DFT results

DFT (PBEsol) gives Ir substituting for Pt (4-fold site) in Ca2Pt3AlSi4 (C222) (1 in 9) a cell parameter a of 5.756 angstrom, a lattice parameter b of 5.779 angstrom, a unit cell dimension c of 10.33 angstrom, an average distance from the dopant site to its 4 nearest neighbors of 2.467 angstrom and a volumetric strain based on volume per atom of -0.377 %.
r2SCAN meta-GGA gives Mo(Pd) in B2 PdAl (Pm-3m, no. 221) (site fraction 1/16) a cell parameter a of 3.055 angstrom, an average distance from the dopant site to its 8 nearest neighbors of 2.637 angstrom and a volumetric strain based on volume per atom of 0.327 %.
DFT (PBEsol) predicts that Fe(Ni) in NiBiF5 (C2/c, no. 15) (site fraction 1/4) (remark: not the ground state) has a cell parameter a of 9.146 angstrom, a lattice parameter b of 6.668 angstrom, a unit cell dimension c of 7.729 angstrom, an average distance from the dopant site to its 6 nearest neighbors of 2.012 angstrom and a volumetric strain based on volume per atom of 1.287 %.
r2SCAN meta-GGA predicts that Y(Sr) in Sr2Zn4AlSn3 (P-4m2, no. 115) (site fraction 1/8) has a cell parameter a of 4.492 angstrom, a unit cell dimension c of 11.37 angstrom, an average distance from the dopant site to its 16 nearest neighbors of 3.498 angstrom and a volumetric strain based on volume per atom of -1.040 %.
r2SCAN meta-GGA predicts that Cl(O) in CdO (I4/mcm, no. 140) (site fraction 1/16) has a cell parameter a of 7.718 angstrom, a unit cell dimension c of 4.777 angstrom, an average distance from the dopant site to its 5 nearest neighbors of 2.608 angstrom and a volumetric strain based on volume per atom of 3.566 %.
r2SCAN meta-GGA gives Zr3Pd4P4 (Immm, no. 71) a cell parameter a of 3.643 angstrom, a lattice parameter b of 7.473 angstrom and a unit cell dimension c of 12.94 angstrom.
r2SCAN meta-GGA predicts that Hf(Cu) in Ba2CuO3 (Immm, no. 71) (site fraction 1/5) has a cell parameter a of 3.754 angstrom, a lattice parameter b of 4.368 angstrom, a unit cell dimension c of 13.26 angstrom, an average distance from the dopant site to its 4 nearest neighbors of 2.009 angstrom and a volumetric strain based on volume per atom of 6.517 %.
DFT (PBEsol) gives ScPdNi2 (P4/mmm) a cell parameter a of 3.773 angstrom and a unit cell dimension c of 3.730 angstrom.
r²SCAN+D3(BJ) gives Hf2Zr2SSe7 (P3m1, no. 156) a cell parameter a of 3.755 angstrom and a unit cell dimension c of 24.60 angstrom.
r2SCAN meta-GGA gives Hf3Ti2In3 (P6_3/mcm, no. 193) a cell parameter a of 8.268 angstrom, a unit cell dimension c of 5.589 angstrom, a ρ_calc of 9.793 g/cm3, an average nearest-neighbor distance of 2.865 angstrom and a separation of the closest pair of atoms of 2.795 angstrom.
r2SCAN meta-GGA gives ZrTe (P-6m2, no. 187) a cell parameter a of 3.804 angstrom and a unit cell dimension c of 3.872 angstrom. As measured, it has a = 3.764, c = 3.86 Å (295 K, powder X-ray diffraction).
HSE06 hybrid DFT predicts that Al substituting for In in In4GaP5 (I-4) (6.25% Al) has a cell parameter a of 9.150 angstrom, a unit cell dimension c of 5.793 angstrom, an average distance from the dopant site to its 4 nearest neighbors of 2.398 angstrom and a volumetric strain based on volume per atom of -1.151 %.
r2SCAN meta-GGA predicts that Nb(Zr) in ScZrF6 (Fm-3m, no. 225) (site fraction 1/4) has a cell parameter a of 8.235 angstrom, an average distance from the dopant site to its 6 nearest neighbors of 2.085 angstrom and a volumetric strain based on volume per atom of -0.872 %.
HSE06 hybrid DFT gives YZn3N3 (P6_3/mmc, no. 194) a cell parameter a of 3.402 angstrom and a unit cell dimension c of 17.26 angstrom.
r2SCAN meta-GGA gives Sb(As) in RuAsP (P2/m, no. 10) (site fraction 1/8) a cell parameter a of 5.316 angstrom, a lattice parameter b of 2.966 angstrom, a unit cell dimension c of 6.101 angstrom, an average distance from the dopant site to its 4 nearest neighbors of 2.532 angstrom and a volumetric strain based on volume per atom of 1.900 %.
r2SCAN meta-GGA gives Sn(In) in LaScIn (P4/nmm, no. 129) (site fraction 1/8) a cell parameter a of 4.722 angstrom, a unit cell dimension c of 8.070 angstrom, an average distance from the dopant site to its 9 nearest neighbors of 3.252 angstrom and a volumetric strain based on volume per atom of -0.506 %.
r2SCAN meta-GGA gives La3Al2I2 (P-1) a cell parameter a of 4.352 angstrom, a lattice parameter b of 10.23 angstrom and a unit cell dimension c of 11.33 angstrom.
r2SCAN meta-GGA gives GaSb (P4_2/mnm, no. 136) a cell parameter a of 7.495 angstrom and a unit cell dimension c of 4.340 angstrom.
r2SCAN meta-GGA predicts that Al(Ge) (site 3 of 3) in Ca2TaPt3Ge4 (C222, no. 21) (site fraction 1/12) has a cell parameter a of 5.884 angstrom, a lattice parameter b of 5.888 angstrom, a unit cell dimension c of 11.04 angstrom, an average distance from the dopant site to its 5 nearest neighbors of 2.600 angstrom and a volumetric strain based on volume per atom of 0.262 %.
r2SCAN meta-GGA predicts that WMo5C3 (Cm) has a cell parameter a of 15.86 angstrom, a lattice parameter b of 3.054 angstrom and a unit cell dimension c of 4.641 angstrom.
r2SCAN meta-GGA predicts that Ti12AgZn3 (P4/mmm) has a cell parameter a of 4.015 angstrom and a unit cell dimension c of 16.13 angstrom.
r2SCAN meta-GGA predicts that Pt9Cu2Ga (P4/mmm, no. 123) has a cell parameter a of 3.891 angstrom and a unit cell dimension c of 11.58 angstrom.
r2SCAN meta-GGA gives C(N) (next to 6 Hf) in Hf2ZrTiN4 (P3m1, no. 156) (site fraction 1/16) a cell parameter a of 3.114 angstrom, a unit cell dimension c of 10.75 angstrom, an average distance from the dopant site to its 6 nearest neighbors of 2.251 angstrom and a volumetric strain based on volume per atom of 0.492 %.
r2SCAN meta-GGA predicts that CoPt2Al4 (C2/m, no. 12) has a cell parameter a of 7.211 angstrom, a lattice parameter b of 4.170 angstrom, a unit cell dimension c of 7.194 angstrom, a ρ_calc of 9.074 g/cm3, an average nearest-neighbor distance of 2.531 angstrom and a mean separation ⟨d⟩ between cobalt and its 14 closest neighbors of 2.721 angstrom.
r2SCAN meta-GGA gives Mn(Ti) in TiSi2 (C2/c, no. 15) (site fraction 1/10) a cell parameter a of 3.524 angstrom, a lattice parameter b of 13.45 angstrom, a unit cell dimension c of 3.565 angstrom, an average distance from the dopant site to its 10 nearest neighbors of 2.624 angstrom and a volumetric strain based on volume per atom of -0.570 %.
r²SCAN+D3(BJ) gives HfSe2 (C2/m, no. 12) a cell parameter a of 6.495 angstrom, a lattice parameter b of 3.758 angstrom, a unit cell dimension c of 12.74 angstrom, a ρ_calc of 7.292 g/cm3, an average nearest-neighbor distance of 2.667 angstrom and a mean separation ⟨d⟩ between selenium and its 3 closest neighbors of 2.668 angstrom. Measurements on HfSe2 (P-3m1) find a density of 7.46 g/cm³.
r2SCAN meta-GGA predicts that MnCoSi2 (C2/m, no. 12) has a cell parameter a of 5.442 angstrom, a lattice parameter b of 5.441 angstrom, a unit cell dimension c of 2.792 angstrom, a ρ_calc of 6.832 g/cm3, an average nearest-neighbor distance of 2.376 angstrom and a mean separation ⟨d⟩ between cobalt and its 8 closest neighbors of 2.377 angstrom.
r2SCAN meta-GGA predicts that Cd6HgTe7 (P1, no. 1) has a cell parameter a of 4.642 angstrom, a lattice parameter b of 8.033 angstrom and a unit cell dimension c of 13.91 angstrom.
HSE06 hybrid DFT predicts that Ru(Ti) in karrooite (MgTi2O5) (site fraction 1/12) has a cell parameter a of 3.736 angstrom, a lattice parameter b of 9.692 angstrom, a unit cell dimension c of 9.997 angstrom, an average distance from the dopant site to its 6 nearest neighbors of 1.986 angstrom and a volumetric strain based on volume per atom of 0.388 %.
r2SCAN meta-GGA predicts that AgPb2ClBr4 (C2/m, no. 12) has a cell parameter a of 13.14 angstrom, a lattice parameter b of 4.223 angstrom and a unit cell dimension c of 8.895 angstrom.
r2SCAN meta-GGA predicts that Cl(S) in Sr2Fe3O3S2 (Pbam, no. 55) (site fraction 1/8) has a cell parameter a of 7.501 angstrom, a lattice parameter b of 10.08 angstrom, a unit cell dimension c of 3.959 angstrom, an average distance from the dopant site to its 4 nearest neighbors of 2.914 angstrom and a volumetric strain based on volume per atom of 0.489 %.
r2SCAN meta-GGA gives O(C) in Ti3SiCN (P-3m1, no. 164) (site fraction 1/8) a cell parameter a of 3.011 angstrom, a unit cell dimension c of 17.70 angstrom, an average distance from the dopant site to its 6 nearest neighbors of 2.143 angstrom and a volumetric strain based on volume per atom of -0.544 %.